Simulation summary

Task: estimate the r2SCAN result for Nb5Mo (space group Cmmm).
Answer: near-Fermi-level density of states (DOS, window half-width ≈ 0.2 eV) 1.214 states/eV per atom

Task: estimate the r2SCAN result for CaPdS2O (space group Cmcm).
Answer: near-Fermi-level density of states (DOS, window half-width ≈ 0.2 eV) 0.432 states/eV per atom

Q: What does PBEsol give for IrMn7 (space group Fm-3m) (-1% uniaxial strain along [001])?
A: The near-Fermi-level density of states (DOS, window half-width ≈ 0.2 eV) is 1.512 states/eV per atom, the maximum atom-resolved spin moment is 0.000 Bohr magnetons, the strain energy per atom is 0.927 meV/atom and the uniaxial stress (tension positive) is -2.783 GPa.

Task: estimate the LDA result for Mn3Sn (space group Pm-3n) (on the lattice of V3Sn).
Answer: near-Fermi-level density of states (DOS, window half-width ≈ 0.2 eV) 1.736 states/eV per atom, spin polarization near the Fermi level 60.26 % and maximum atom-resolved spin moment 1.582 Bohr magnetons
Experiment gives unstrained Mn3Sn (P63/mmc) an ordered moment of 2.54 μB (single crystal, for Mn, single-crystal neutron diffraction at 300 K).

Q: What does LDA give for In4BPSb4 (space group R3m)?
A: The near-Fermi-level density of states (DOS, window half-width ≈ 0.2 eV) is 0.146 states/eV per atom.

Q: What does MS1 give for TiMnTe4 (space group C2/m) (at 4 GPa)?
A: The near-Fermi-level density of states (DOS, window half-width ≈ 0.2 eV) is 0.384 states/eV per atom, the spin polarization near the Fermi level is 50.25 % and the maximum atom-resolved spin moment is 3.475 Bohr magnetons.

Task: estimate the PBEsol result for Ti2Al2C3 (space group C2/m) (on the lattice of Hf2Al2C3).
Answer: near-Fermi-level density of states (DOS, window half-width ≈ 0.2 eV) 0.515 states/eV per atom

Q: What does SOGGA11 give for NpRu2 (space group Fd-3m)?
A: The near-Fermi-level density of states (DOS, window half-width ≈ 0.2 eV) is 2.380 states/eV per atom, the spin polarization near the Fermi level is 42.40 % and the maximum atom-resolved spin moment is 2.925 Bohr magnetons.

Q: What does LDA give for TiMnAu4Zn2 (space group P4/mmm)?
A: The near-Fermi-level density of states (DOS, window half-width ≈ 0.2 eV) is 0.592 states/eV per atom, the spin polarization near the Fermi level is -4.43 % and the maximum atom-resolved spin moment is 3.965 Bohr magnetons.

Task: estimate the r2SCAN result for Ti4Mo (space group I4/m).
Answer: near-Fermi-level density of states (DOS, window half-width ≈ 0.2 eV) 1.500 states/eV per atom

Q: What does LDA give for CoB (cobalt monoboride) (space group Pnma) (+0.75% biaxial strain in the (100) plane)?
A: The near-Fermi-level density of states (DOS, window half-width ≈ 0.2 eV) is 0.194 states/eV per atom.

Task: estimate the revTPSS result for Hf2SnS4Te2 (space group P3m1) (-2.4% biaxial strain in the (0001) plane).
Answer: near-Fermi-level density of states (DOS, window half-width ≈ 0.2 eV) 0.293 states/eV per atom